Computed values

- hcp Ru (P63/mmc), at 6 GPa: GGA-PBEsol V/N 13 A^3/atom; vs experimental value: Ru (P63/mmc) at ambient pressure: volume 13.57 Å³/atom (diffraction)
- ZrTaNbN₃ (C2/c), +1% uniaxial deformation along [001], cell otherwise fixed: LDA DOS near EF (about ±0.4 eV) 0.339 states/eV per atom, strain energy Es 1.948 meV/atom, axial stress under uniaxial loading (tensile positive) 5.304 GPa
- OsNi₂GaO₆ (P2₁/c): r²SCAN magnetic moment 0.0 μ_B/atom
- HfCo₆Ge₄Si₂ (P-6m2), +2% (11-20) biaxial strain: r²SCAN length of lattice vector a 5.020 Å, unit-cell edge length c 7.734 Å, D_calc 8.788 g cm⁻³, nearest-neighbor distance averaged over all atoms 2.425 Å, minimum first-shell distance around Si 2.385 Å, longest Si–neighbour distance in the first coordination sphere 2.424 Å
- hafnium oxide (P4₂/nmc): LDA V/N 11 A^3/atom; vs experimental value: HfO2 (P21/c): volume 11.53 Å³/atom (diffraction)
- ScLuTa2O8 (Imm2): HSE computed min. direct gap 4.955 eV
- Pt₄Zn₃Ga₃ (P2/m): PET-OMAD-S (machine-learned potential) lowest zone-center optical phonon frequency (negative if imaginary) 57.67 cm⁻¹
- WMoN₂ (Pmma): r2SCAN+rVV10 DOS near EF (about ±0.2 eV) 0.414 states/eV per atom
- HgFeAl₄S₈ (F-43m): GGA-PBE (remark: doubtful: it includes the strain energy of another functional's geometry) formation energy per atom -1.0 eV/atom
- CdInAlO₄ (R3m): GGA-PBEsol lowest zone-center optical phonon frequency (negative if imaginary) 68.64 cm⁻¹
- MoAg (Cmmm): PW91 V/N 17 A^3/atom
- Ga₄N (P-43m): MACE-MPA-0 (machine-learned potential) formation energy per atom 0.1 eV/atom
- CuAu-ordered GaAlN₂, +3% shear, axes [110] and [001]: GGA-PBEsol ε(0) 9
- Cd₃STe₂ (I-4m2), +1% (100) biaxial strain: Stillinger-Weber (force field) V/N 31 A^3/atom
- TaAg (Cmmm): GGA-PBEsol D_calc 14.09 g cm⁻³, nearest-neighbor distance averaged over all atoms 2.721 Å, length of lattice vector a 3.223 Å, unit-cell edge length b 4.386 Å, unit-cell edge length c 4.819 Å, average nearest-neighbor distance at the 14-coordinate Ta site 2.997 Å
- B20 nickel monosilicide (P2₁3), +3% strain applied along the [110] axis: PET-OMat-S (machine-learned potential) strain energy Es 3.152 meV/atom, axial stress under uniaxial loading (tensile positive) 2.741 GPa
- Rb₃Lu₂P₃ (R-3m): PET-OMAD-S (machine-learned potential) second-order elastic constant C44 1.94 GPa
- PrCr₂GaC (Cmcm): GGA-PBE formation energy per atom -0.1 eV/atom
- HgMnTe₂ (Cm): r²SCAN largest atomic spin magnetic moment 4.364 μB
- BaPbTi₂O₆ (P4/mmm): GLLB-SC computed min. direct gap 3.580 eV
- In₆GaAs₇ (R3m), +1% biaxial (0001) strain at constant perpendicular cell length: GGA-PBE strain energy Es 2.047 meV/atom, average in-plane normal stress (+ tensile, − compressive) 1.145 GPa
- SnGe₉ (Imm2), pressure: 2 GPa: PBE+D3 (remark: doubtful) DOS near EF (about ±0.2 eV) 0.028 states/eV per atom
- NaLaVO₄ (I4mm), spin-polarized, FM: LDA largest atomic spin magnetic moment 0.541 μB
- HfSnS2Se2, sheet, -3% uniaxial strain in its plane, at right angles to a shortest lattice vector: GGA-PBE resulting in-plane strain in the transverse direction 1.209 %